Formula; Symmetry; lab value; Functional; Atomic volume [A^3/atom]
alpha-Na2MoO4; -; volume = 13.50 Å³/atom (298 K, diffraction); DFT-r2SCAN; 13
thallium bismuth oxide TlBi25O39; P1; -; r2SCAN+rVV10; 16
Ni2PdSi; Cmcm; -; DFT-r2SCAN; 12
CaIr2Ga2 intermetallic; Fddd; -; DFT-r2SCAN; 19
Zr4ON; P-3m1; -; DFT-r2SCAN; 16
Nb5W3 intermetallic; R-3m; -; DFT-r2SCAN; 17
lithium copper germanide LiCu3Ge; P2_1/m; -; DFT-r2SCAN; 12
Y4AsTe3; Cmmm; -; r2SCAN+rVV10; 28
La3SnN; Pm-3m; -; DFT-r2SCAN; 27
La2PdCu3 intermetallic; Imm2; -; DFT-r2SCAN; 21
thorium oxide ThO; Fm-3m; -; DFT-r2SCAN; 16
magnesium cadmium tungsten oxide Mg2CdWO6; P2_1; -; DFT-r2SCAN; 11
SrMg3SiN4; Cm; SrMg3SiN4 (I41/a): volume = 12.40 Å³/atom (293 K, diffraction); DFT-HSE06; 13
nickel palladium telluride NiPd2Te2; Ibam; -; r2SCAN+rVV10; 18
HgCd2Se2S; Cmc2_1; -; HSE06+D3; 27
mercury cadmium telluride HgCd4Te5; I-4; -; r2SCAN+rVV10; 35